Calculated properties

r2SCAN+rVV10 run on rhombohedral Ca16Bi12Sc15NbS20 (R3m) (remark: the magnetic order is undecided) finished: largest atomic moment = 1.54 μB, magnetisation = 0.02 T, size of the spin polarisation at Fermi level = 14 %
r²SCAN run on cubic BaFeO3 (Pm-3m) finished: bulk modulus = 162 GPa [observed: bulk modulus 120 GPa (powder X-ray diffraction in a diamond-anvil cell to 50 GPa)]
GGA-PBEsol run on orthorhombic LiTi2V3O12 (Cmcm) finished: volume = 12 Å³ per atom
r²SCAN run on monoclinic NiSc5Nb6O24 (P2/c), (010) face finished: adsorption energy of H on an anion = -2.34 eV
r²SCAN run on tetragonal Co6Ni5Te2 (P4mm) (remark: with spin-orbit coupling) finished: energy above competing phases = 72 meV/atom
r²SCAN run on orthorhombic KRh2O4 (Pmmn) finished: bulk modulus = 84 GPa
r2SCAN+rVV10 run on monoclinic C2SF6 (P2_1/m) finished: volume = 13 Å³ per atom
r2SCAN+U run on triclinic Y11CuW12O48 (P1) (remark: the magnetic order is undecided) finished: largest atomic moment = 0.61 μB, magnetisation = 0.13 T, lead of parallel spins over the best other order = -8 meV per magnetic atom